DFT results

cassiterite (SnO₂) by DFT (r2SCAN) (remark: without LO-TO splitting) → highest zone-center phonon 765 cm⁻¹; vs lab value: highest zone-centre phonon 781 cm⁻¹ (Raman)
Cs2AgIrCl6 (space group Fm-3m) by DFT (PBEsol) → Poisson's ratio (Hill average) 0.333, longitudinal speed of sound in a polycrystal 3.312 km/s, transverse speed of sound in a polycrystal 1.656 km/s, elastic Debye temperature 188.2 K
tetragonal WFe₃Si₂ (space group P4/mmm), uniaxial [100] strain of +1.5% by HSE12 → computed band gap 0.00 eV
tetragonal TaNi (space group P4/nmm) by AM05 → density of states within about 0.2 eV of the Fermi level 0.541 states/eV per atom, mean Fermi velocity 4.332 10⁵ m/s
tetragonal SnGe₇C₂ (space group I-4m2) by vdW-DF-cx → formation energy 0.52 eV per atom
tetragonal FeCd₃Se₄ (space group P-42m) by HLE17 → largest spin moment on one atom 3.384 μB
LuHI (space group R-3m) by HSE06+D3(BJ) → volume 20.6 Å³ per atom
tetragonal Cs₂RbKH₄ (space group P4/mmm) by DFT (PBEsol) (remark: doubtful: the cell and its end members may not have kept one structure) → energy of mixing from Rb3KH4 and Cs3KH4 in the Pm-3m structure 7.051 meV/atom
hexagonal Sr₃AlPO₃ (space group P6₃/mmc) by r2SCAN+D4 → electron effective mass 0.24 electron masses
monoclinic Ba₂CaPbSe₄ (space group P2/m) by r2SCAN+rVV10 → computed band gap 2.24 eV
trigonal Hf₃SSe₂Te₃ (space group P3m1) by rVV10 → volume 27.9 Å³ per atom
trigonal HfSn₂S₃Se₃ (space group P3m1) by r2SCAN+rVV10 → computed smallest direct gap 1.546 eV